{"formula": "lead metastannate", "sg": "R-3", "xc": "r2SCAN+rVV10", "calculated density [g/cm^3]": 7.602, "average nearest-neighbor distance [Å]": 2.111, "a-axis length [Å]": 5.454, "lattice constant c [Å]": 19.02, "minimum distance from Pb to any other atom [Å]": 2.278, "measured": "PbSnO3 (phase not stated): density 8.1 g/cm³"}
{"formula": "Ti6O", "sg": "P-31m", "case": "-3.6% equibiaxial strain in (11-20)", "xc": "PET-MAD-S 1.6 (machine-learned potential)", "strain energy [meV/atom]": 27.18, "direction-averaged in-plane stress σip (positive for tension) [GPa]": -8.026}
{"formula": "Cd3Be5S4Se4", "sg": "P3m1", "case": "8 GPa", "xc": "hybrid DFT (HSE06)", "a-axis length [Å]": 3.615, "lattice constant c [Å]": 25.09, "calculated density [g/cm^3]": 4.833, "average nearest-neighbor distance [Å]": 2.195, "shortest Be–neighbor distance in the first coordination shell [Å]": 2.014, "longest Be bond length in the first coordination shell [Å]": 2.203}
{"formula": "stibnite diantimony trisulfide", "sg": "Pnma", "case": "+2.25% shear, axes [001] and [010]", "xc": "r2SCAN+rVV10", "reciprocal of the direction-averaged inverse hole effective mass [m0]": 0.706}
{"formula": "Ni2GaS3", "sg": "Cc", "xc": "WC", "remark": "doubtful: it includes the strain energy of another functional's geometry", "E_f [eV atom⁻¹]": -0.5}
{"formula": "cadmium diphosphide", "sg": "Pna2_1", "xc": "hybrid DFT (HSE06)", "longest Cd bond length in the first coordination shell [Å]": 2.620}
{"formula": "Rb2CrCl2Br2", "sg": "I4/mmm", "case": "antiferromagnetic order between adjacent (110) planes", "xc": "hybrid DFT (HSE06)", "net spin moment [Bohr magnetons per atom]": 0.0}
{"formula": "Ti5Pd2NiSi8", "sg": "Pm", "case": "-2% biaxial strain in the (001) plane", "xc": "DFT (PBEsol)", "volume [Å^3/atom]": 14}
{"formula": "Al4NP2Sb", "sg": "P1", "xc": "DFT (r2SCAN)", "DOS within ~0.4 eV of EF [states/eV per atom]": 0.116, "E − E(Pm order, 46% unlike pairs) [meV/atom]": -18.77}
{"formula": "CaCu4In2Sn", "sg": "R-3m", "xc": "HSE03", "calculated band gap [eV]": 0.0}
{"formula": "CsMg4PAs2", "sg": "P4/mmm", "xc": "OFR2", "volume [Å^3/atom]": 25}
{"formula": "disilicon hexaiodide", "sg": "R-3", "xc": "evGW0@r2SCAN", "calculated minimum vertical band gap [eV]": 5.471}
{"formula": "LaPdGeN", "sg": "P4/nmm", "xc": "DFT (r2SCAN)", "E_f [eV atom⁻¹]": -1.1}
{"formula": "HfZr2N", "sg": "Cmmm", "xc": "SevenNet-l3i5 (machine-learned potential)", "wavenumber of the lowest-lying optical phonon at the Brillouin zone centre (negative if imaginary) [1/cm]": 81.06}
{"formula": "C2H3P", "sg": "Cmc2_1", "xc": "rVV10", "remark": "doubtful: two programs disagree under rVV10", "volume [Å^3/atom]": 13}
{"formula": "CuGeOS", "sg": "P4/nmm", "xc": "hybrid DFT (HSE06)", "DOS within ~0.2 eV of EF [states/eV per atom]": 0.234}
{"formula": "RbUF6", "sg": "R-3", "xc": "DFT (r2SCAN)", "remark": "doubtful", "wavenumber of the lowest-lying optical phonon at the Brillouin zone centre (negative if imaginary) [1/cm]": 72.45}
{"formula": "In3Al2P5", "sg": "R3m", "xc": "DFT (PBEsol)", "remark": "doubtful", "static εr": 12}
{"formula": "CsPo", "sg": "Pbam", "case": "under biaxial strain of +3% in the (001) plane, other dimensions fixed", "xc": "optB88-vdW", "calculated band gap [eV]": 0.6}
{"formula": "bismuth(III) fluoride", "sg": "P6_3/mmc", "case": "5 GPa", "xc": "HSE06+BSE", "median optical transition energy [eV]": 7.269}
{"formula": "Ba4TiRu3O12", "sg": "R-3m", "case": "7.5 GPa", "xc": "DFT (LDA)", "DOS within ~0.4 eV of EF [states/eV per atom]": 0.533, "largest single-site spin moment (m_max) [μ_B]": 0.012}
{"formula": "C8H8N18O8", "sg": "P-1", "case": "+2% equibiaxial strain in (001)", "xc": "HSE06+D3", "calculated band gap [eV]": 2.9}
{"formula": "Ti3S5Te", "sg": "P31m", "case": "using the Hf3S5Te cell parameters", "xc": "LAK", "remark": "doubtful", "me* [m0]": 1.35}
{"formula": "Al2B5N4P3", "sg": "Imm2", "xc": "DFT (r2SCAN)", "a-axis length [Å]": 2.827, "b-axis length [Å]": 3.007, "lattice constant c [Å]": 31.62, "calculated density [g/cm^3]": 3.176, "average nearest-neighbor distance [Å]": 1.744}
{"formula": "VW2", "sg": "I4/mmm", "case": "using the VMn2 cell parameters", "xc": "DFT (r2SCAN)", "average nearest-neighbor distance [Å]": 2.422, "avg. NN distance at the W site (14 neighbors) [Å]": 2.615}
{"formula": "CsCuBr2I", "sg": "I4/mmm", "xc": "DFT (r2SCAN)", "volume [Å^3/atom]": 34}
{"formula": "NbMoWReSe8", "sg": "Pmm2", "case": "+1.5% biaxial strain in the (010) plane, other dimensions held", "xc": "GFN1-xTB (tight binding)", "DOS within ~0.4 eV of EF [states/eV per atom]": 0.501, "strain energy [meV/atom]": 3.472, "direction-averaged in-plane stress σip (positive for tension) [GPa]": 1.770}
{"formula": "AcCuF6", "sg": "R-3m", "xc": "r2SCANh", "remark": "not the ground state", "net spin moment [Bohr magnetons per atom]": 0.2}
{"formula": "SnGe7Se4Te4", "sg": "Pm", "xc": "r2SCAN+rVV10", "me* [m0]": 0.25}
{"formula": "Li2TlGaSe4", "sg": "I-42m", "case": "+1.5% shear, axes [001] and [110]", "xc": "hybrid DFT (HSE06)", "average nearest-neighbor distance [Å]": 2.476, "shortest Ga–neighbor distance in the first coordination shell [Å]": 2.417, "longest Ga bond length in the first coordination shell [Å]": 2.422}
{"formula": "Zn3SeTe2", "sg": "C222", "case": "-0.75% biaxial strain in the (001) plane", "xc": "MACE-MPA-0 (machine-learned potential)", "strain energy [meV/atom]": 0.628, "direction-averaged in-plane stress σip (positive for tension) [GPa]": -0.543}
{"formula": "trigonal elemental selenium", "sg": "P3_221", "xc": "MACE-MPA-0+D3(BJ) (machine-learned potential)", "volume [Å^3/atom]": 29, "measured": "volume 27.26 Å³/atom (diffraction)"}